DFT results

ε-GaSe, two-dimensional structure, 1 monolayer by PBE+D3 → EA 3.87 eV [experimental value: GaSe (phase not stated): electron affinity = 3.35 eV]
(010) AgY2KO4 surface (C2/m, no. 12), d_slab = 3.4 Å by DFT (PBE) → EA 1.68 eV
Hf2TiS6 (C2/m), sheet, 2 layers by rev-vdW-DF2 → EA 5.79 eV
MoSTe, two-dimensional structure by DFT (PBEsol) (remark: doubtful) → EA 4.75 eV
(11-20) Cd5S3Se2 surface (R-3m, no. 166), d_slab = 4.0 Å by DFT (PBE) → EA 4.31 eV
wurtzite GaN (P63mc), (10-10) surface, 8.3 Å film by r2SCAN meta-GGA → EA 3.87 eV [experimental value: electron affinity = 4.06 eV ((10-10) face, scanning tunnelling spectroscopy in vacuum)]
α-GeSe, two-dimensional structure, 2-layer stack by optB88-vdW → EA 3.73 eV [experimental value: GeSe (Pnma): electron affinity = 4.27 eV (ionisation energy less the band gap)]
(100) tetragonal rutile SnO2 surface, d_slab = 7.2 Å by DFT (PBEsol) → EA 6.32 eV [experimental value: SnO2 (P42/mnm): electron affinity = 4.45 eV]